| Compound | Symmetry | Case | Theory | Remark | Result | expt. |
|---|---|---|---|---|---|---|
| RbCs2AsF6 | Fm-3m, No. 225 | - | HSE06+BSE | - | binding energy E_bind of the lowest momentum-direct exciton 1.429 eV; energy of the first bright exciton 4.418 eV; BSE refractive index at 589 nm 1.665 | - |
| D022 NbPd3 | I4/mmm | - | TM | - | D(E) averaged from about 0.2 eV below to about 0.2 eV above EF 0.467 states/eV per atom; average vF 4.547 10⁵ m/s | - |
| C2N2O6S2 | C2/c | - | r2SCAN+D3(BJ) | - | calculated bandgap energy 4.18 eV | - |
| Ga2Zr2Fe | P4/mbm, No. 127 | - | PBEsol | - | D(E) averaged from about 0.2 eV below to about 0.2 eV above EF 0.684 states/eV per atom; spin polarisation of the electronic states near the Fermi level -15.60 %; maximum site-projected spin moment 1.776 μB | - |
| AlGaO3 | Cmcm, No. 63 | - | HSE06 | - | calculated Eg (direct) 4.645 eV | AlGaO3 (alloy, R-3c): band gap = 6.45 eV (film, XPS energy-loss onset) |
| NiK4O4 | C2/m, No. 12 | - | r2SCAN | - | ΔEf -1.28 eV atom⁻¹ | - |
| In3YLa2S6 | C2/m, No. 12 | - | WC | - | CBM effective mass 0.74 m_0 | - |
| SnBa3O5 | P-43m, No. 215 | - | MS2 | - | CBM effective mass 0.44 m_0 | - |
| Ta2TiSi3C6 | P3m1 | +2% biaxial strain in the (11-20) plane | HSE06 | - | atomic volume 12.3 A^3/atom | - |
| Ni3In | Pm-3m | +5.4% shear strain between [110] and [001] | PBEsol+SOC | - | D(E) averaged from about 0.2 eV below to about 0.2 eV above EF 1.056 states/eV per atom; maximum site-projected spin moment 0.246 μB; magnitude of the largest atomic orbital magnetic moment 0.021 μB | - |
| ZrSc4S | C2/c, No. 15 | - | PBEsol | - | atomic volume 22.0 A^3/atom | - |
| ZnPdLa | Pnma, No. 62 | +2% uniaxial strain along [001], other dimensions held | r2SCAN | - | D(E) averaged from about 0.4 eV below to about 0.4 eV above EF 0.628 states/eV per atom; strain energy per atom 2.647 meV per atom; uniaxial stress σ (positive in tension) 1.986 GPa | - |
| Si2H2Cl4 | P2_1/c, No. 14 | +0.5% uniaxial strain along [001] | rVV10 | doubtful | hole effective mass (harmonic mean over directions) 2.597 m_0 | - |
| C8H6N2O2Se4 | P-1, No. 2 | on the lattice of C8H6N2O2S4 | rVV10 | - | hole effective mass (harmonic mean over directions) 0.297 m_0 | - |
| Li2ReCl6 | P-31m | on the lattice of Li2ReBr6 | rVV10 | - | magnetic moment per atom 0.33 μB per atom | - |
| Cd2PbK2Te4 | C2/m, No. 12 | +2% uniaxial strain along [100], other dimensions held | HSE06 | - | ⟨dNN⟩ 3.056 Å; shortest Pb–X distance (X in the first shell) 3.274 Å; maximum distance from Pb to its first-shell neighbors 3.854 Å | - |